First-principles data

crystal & space group & case & measured & theory & atomic volume [Å^3/atom] \\
\hline
tolbachite (CuCl$_{2}$) & - & - & volume = 21.92 Å³/atom (diffraction) & r2SCAN+rVV10 & 21.1 \\
lanthanum cadmium indium carbide La$_{6}$CdInC$_{2}$ & P4/mmm & - & - & MACE-MPA-0 (machine-learned potential) & 27.8 \\
indium gallium aluminum nitride InGaAlN$_{3}$ & Cm & - & - & PET-MAD-S 1.6 (machine-learned potential) & 12.3 \\
silver gallium arsenide AgGa$_{2}$As$_{2}$ & Cmmm & - & - & r2SCAN & 19.5 \\
Tb$_{5}$Ni$_{2}$Bi intermetallic & I4/mcm & - & - & PBE & 25.3 \\
ScBi$_{2}$SbTe$_{6}$ & R3m & (0001) in-plane biaxial strain of +1.2% & - & PET-MAD-S 1.6+D3(BJ) (machine-learned potential) & 33.4 \\
NiAuSn8 & C222 & - & - & PBEsol & 24.9 \\
N2OI & R-3m & - & - & LDA & 15.0 \\
manganese telluride MnTe$_{2}$ & Pa$\bar{3}$ & (110) in-plane biaxial strain of +3% & unstrained MnTe2 (Pa-3): volume = 27.89 Å³/atom (diffraction) & MACE-MPA-0 (machine-learned potential) & 26.3 \\
B2 RhAl & Pm$\bar{3}$m & - & - & PBEsol & 13.1 \\
schuetteite (Hg$_{3}$SO$_{6}$) & P3$_{1}$21 & (0001) in-plane biaxial strain of +2.4% & unstrained Hg3SO6 (P31): volume = 14.37 Å³/atom (diffraction) & PET-OMat-S+D3(BJ) (machine-learned potential) & 15.3 \\
rubidium selenide Rb$_{2}$Se$_{3}$ & Cmc2$_{1}$ & -1.5% axial strain in the [010] direction & unstrained Rb2Se3 (Cmc21): volume = 34.02 Å³/atom (diffraction) & vdW-DF-C09 & 31.9 \\